1. CrSi2-type TaGe2, shear strain of +1.5% between the [0001] and [1-100] directions: hybrid DFT (HSE06) density of states within about 0.2 eV of the Fermi level 0.308 states/eV per atom, energy relative to the unstrained cell 1.294 meV/atom, shear stress 1.730 GPa
2. NiSi2P3 (Imm2), +1% axial strain in the [100] direction: DFT (r2SCAN) (remark: without LO-TO splitting) highest zone-center phonon 515 cm-1
3. FeNi2HgN (P4/mmm): hybrid DFT (HSE06) (remark: doubtful) magnetic moment 0.44 μB/atom
4. Li2GaAlSe4 (I-42m): MACE-MPA-0 (machine-learned potential) bulk modulus 36 GPa
5. CsK2RbAu2P2 (Pm): DFT (r2SCAN) electron effective mass 0.43 m_e
6. SrBa2Zn2Ga2 (R-3m): DFT-PBEsol elastic constant C33 17.03 GPa, elastic constant C44 4.57 GPa, Poisson's ratio (Hill average) 0.276, longitudinal speed of sound in a polycrystal 2.544 km/s, transverse speed of sound in a polycrystal 1.415 km/s, elastic Debye temperature 147.7 K
7. Ba2Zn3Ag (R-3m): SevenNet-l3i5 (machine-learned potential) (remark: without LO-TO splitting) highest zone-center phonon 97 cm-1
8. BaPdInGa (R3m): WC (remark: without LO-TO splitting) highest zone-center phonon 179 cm-1
9. rock-salt ZnO (Fm-3m), +0.5% uniaxial strain along [001]: DFT-PBEsol volume 9.8 Å³/atom [measured: unstrained ZnO (P63mc): volume 11.80 Å³/atom (diffraction)]
10. Na4H2O2BrCl (Pm): r2SCAN+D3(BJ) mean electronic relative permittivity 2.482, long-wavelength refractive index (mean over directions) 1.575
11. titanite-type CaSi2O5: DFT (r2SCAN) volume 10.0 Å³/atom [measured: volume 10.00 Å³/atom (diffraction)]
12. ordered PbSe0.25Te0.75 (P4/mmm), biaxial ε∥ = +3%, (110) plane: GFN1-xTB (tight binding) energy relative to the unstrained cell 43.84 meV/atom, mean in-plane stress, positive in tension 7.383 GPa
13. MgTiAu2 (P6_3/mmc): PET-MAD-S 1.6 (machine-learned potential) shear modulus (Hill average) 41.78 GPa, Young's modulus (Hill average) 111.4 GPa, elastic constant C11 183.4 GPa, elastic constant C12 79.05 GPa, elastic constant C13 57.42 GPa, elastic constant C33 249.7 GPa
14. Mo3S3SeTe2 (Cm): rVV10 computed smallest direct gap 0.782 eV
15. LaHI2 (R3m): r2SCAN+D3(BJ) formation energy -1.71 eV/atom
16. VAu3 (Pm-3m): DFT-PBEsol bulk modulus 162 GPa
17. LaY2NC2 (P-3m1), biaxial ε∥ = -1%, (0001) plane: AM05 volume 16.4 Å³/atom
18. Cr3N (P6_322), (0001) in-plane biaxial strain of -4.5%, no out-of-plane cell relaxation: hybrid DFT (HSE06) density of states within about 0.2 eV of the Fermi level 0.542 states/eV per atom, energy relative to the unstrained cell 105.1 meV/atom, mean in-plane stress, positive in tension -43.49 GPa
19. β-CuCNS (P6_3mc), biaxial ε∥ = +1%, (10-10) plane: MACE-MPA-0 (machine-learned potential) energy relative to the unstrained cell 1.263 meV/atom, mean in-plane stress, positive in tension 1.127 GPa
20. ordered W0.5Mo0.5O3 (R3m), under 2 GPa pressure: hybrid DFT (HSE06) lattice constant a 5.362 Å, lattice constant c 13.28 Å, density 5.661 g/cm³, mean distance to the nearest neighbour 1.756 Å, shortest distance from W to its first shell of neighbours 1.764 Å, longest distance from W to its first shell of neighbours 1.764 Å
21. Ba2CoIn (R3m): DFT-PBEsol (remark: without LO-TO splitting) highest zone-center phonon 184 cm-1
22. TiTaMnNi (F-43m): hybrid DFT (HSE06) (remark: doubtful: a missing or small moment may come from starting with too little spin, or none) volume 13.6 Å³/atom
23. Al5N2As3 (R3m), under 3 GPa pressure: HSE03 density of states within about 0.2 eV of the Fermi level 0.035 states/eV per atom
24. NbTe2H (R3m): vdW-DF volume 22.9 Å³/atom